Computed values

compound & space group & method & remark & result & expt. \\
\hline
Ta2NiTe5 & No. 63 & r²SCAN+rVV10 & - & mean Bader charge on nickel atoms -0.17 e; mean Bader charge on tantalum atoms 1.39 e; mean Bader charge on tellurium atoms -0.52 e & - \\
BaLaIn6 & No. 25 & r2SCAN meta-GGA & metallic, and in good metals electrons carry most of the heat & B/G ratio 2.46; vl 3.11 km s⁻¹; shear wave velocity 1.59 km s⁻¹; average sound velocity 1.79 km s⁻¹; Debye temperature (ΘD) 172 K; minimum lattice thermal conductivity κ_min 0.37 W/m·K & - \\
LiMn2(P2O7)2 & P1 & r²SCAN+U & - & nearest-neighbour bond length d(P–O) 1.46 Å; nearest-neighbour bond length d(Mn–O) 1.83 Å; nearest-neighbour bond length d(Li–O) 1.90 Å & - \\
K2Pd(NO3)4 & No. 14 & r2SCAN meta-GGA & - & volume 15 Å3/atom & volume = 15.27 Å³/atom (diffraction) \\